Simulation summary

Within LDA, orthorhombic Fe<sub>3</sub>Pd (Cmmm, no. 65) is found to have a density of states within about 0.2 eV of the Fermi energy of 1.069 states/eV per atom, a mean Fermi speed of 2.409 10⁵ m/s, a DOS spin polarization near E<sub>F</sub> of -65.10 % and a largest on-site spin moment of 2.659 μB.
hexagonal Ga<sub>6</sub>PtIr (P-6m2, no. 187) (pressurized to 4 GPa) was studied in vdW-DF, where its density of states within about 0.2 eV of the Fermi energy equals 0.360 states/eV per atom.
Within r2SCAN+rVV10, tetragonal Pb<sub>2</sub>CdMgO<sub>4</sub> (I4mm, no. 107) (+0.8% (001) biaxial strain) is found to have a directional harmonic mean hole mass ⟨1/m<sub>h</sub>*⟩⁻¹ of 1.063 m0, an energy difference ΔE with respect to the unstrained lattice of 1.073 meV/atom and an average in-plane normal stress (+ tensile, − compressive) of 1.213 GPa.
Within Stillinger-Weber (force field), trigonal ordered HgS<sub>0.5</sub>Te<sub>0.5</sub> (P3m1, no. 156) (-1% (0001) biaxial strain) is found to have a volume of 29 Å³ per atom.
Within PBE+U, orthorhombic Ga<sub>2</sub>Ni<sub>2</sub>Y<sub>2</sub>O<sub>9</sub> (Pbam, no. 55) is found to have a ΔH<sub>f</sub> of -2.3 eV atom⁻¹.
Within PBE+D3(BJ), Mo2S3Te (Imm2) (at 6 GPa) is found to have a calculated bandgap energy of 0.3 eV.
Within r²SCAN, orthorhombic NiCoGeSi (Pmm2, no. 25) ((100) in-plane biaxial strain of -3%, no out-of-plane cell relaxation) is found to have a mean Fermi speed of 3.377 10⁵ m/s and an average in-plane normal stress (+ tensile, − compressive) of -15.53 GPa.
Within GGA-PBE, trigonal cesium scandium molybdate (P-3m1, no. 164) (under uniaxial strain of -1% in the [1-100] direction) (remark: doubtful) is found to have a directional harmonic mean hole mass ⟨1/m<sub>h</sub>*⟩⁻¹ of 3.382 m0.
Within GGA-PBE, hexagonal GaScGe (P6<sub>3</sub>/mmc, no. 194) is found to have a ΔH<sub>f</sub> of -0.4 eV atom⁻¹.
tetragonal CdBaSb<sub>2</sub> (I4/mmm, no. 139) (-1.5% (001) biaxial strain) was studied in RPBE, where its volume equals 34 Å³ per atom.
CsLaSn2O6 (I-42m) was studied in GGA-PBEsol (remark: doubtful), where its directional harmonic mean hole mass ⟨1/m<sub>h</sub>*⟩⁻¹ equals 2.032 m0.
Within Stillinger-Weber (force field), CdZnTe2 (P3m1) (at 6 GPa) is found to have a volume of 28 Å³ per atom.
orthorhombic Zr<sub>2</sub>HfSiO<sub>8</sub> (Cmm2, no. 35) was studied in MACE-MPA-0 (machine-learned potential), where its bulk modulus equals 205 GPa.
orthorhombic NbHf<sub>2</sub>N<sub>3</sub> (Cmcm, no. 63) was studied in r2SCAN+rVV10 (remark: doubtful: it includes the strain energy of another functional's geometry), where its ΔH<sub>f</sub> equals -1.8 eV atom⁻¹.
Within GGA-PBEsol, rhombohedral ZrPbLa<sub>2</sub>O<sub>6</sub> (R32, no. 155) is found to have a CBM effective mass of 1.75 m0.
Within GGA-PBE, rhombohedral GaInS<sub>3</sub> (R-3, no. 148) (remark: doubtful: the gap is so narrow that the bands may be inverted) is found to have a CBM effective mass of 0.06 m0.
orthorhombic InBa<sub>2</sub>SbSe<sub>5</sub> (Cmc2<sub>1</sub>, no. 36) (under uniaxial strain of +1.5% in the [001] direction) was studied in GGA-PBEsol, where its volume equals 29 Å³ per atom. As measured, unstrained InBa2SbSe5 (Cmc21) has a volume of 29.56 Å³/atom (153 K, diffraction).
monoclinic Zn<sub>3</sub>Hg<sub>2</sub>CdTe<sub>6</sub> (Cm, no. 8) was studied in SevenNet-l3i5+D3(BJ) (machine-learned potential), where its volume equals 32 Å³ per atom.
Within GGA-PBEsol, monoclinic ordered Hf<sub>0.25</sub>Ti<sub>0.75</sub>Si (Pm, no. 6) (under uniaxial strain of -4.5% in the [100] direction) is found to have a lattice parameter along the a axis of 4.808 angstrom, a b-axis lattice constant of 3.680 angstrom, a c lattice constant of 6.675 angstrom, a density of 6.107 g/cm^3, a mean NN distance of 2.457 angstrom and a shortest Hf–neighbor distance in the first coordination shell of 2.543 angstrom.
ZB indium(III) arsenide (+1.5% (110) biaxial strain) was studied in PBEsol+D3(BJ)-ATM, where its frequency of the lowest Γ-point optical mode (negative values denote imaginary frequencies) equals 210.0 cm-1.
CsPbClI2 (Pmmm) was studied in GGA-PBE (remark: without LO-TO splitting), where its highest optical phonon frequency at Γ equals 89 cm-1.
TaNb5N6 (Pmm2) was studied in PET-OMAD-S (machine-learned potential), where its ΔH<sub>f</sub> equals -1.4 eV atom⁻¹.
Sn3SiGe2 (Imm2) (+2% biaxial strain in the (001) plane) was studied in GGA-PBEsol (remark: doubtful), where its density of states within about 0.2 eV of the Fermi energy equals 0.104 states/eV per atom.
Within PET-OMAD-S (machine-learned potential), orthorhombic Al<sub>3</sub>IrRu<sub>4</sub>NbTi (Amm2, no. 38) is found to have a volume of 14 Å³ per atom.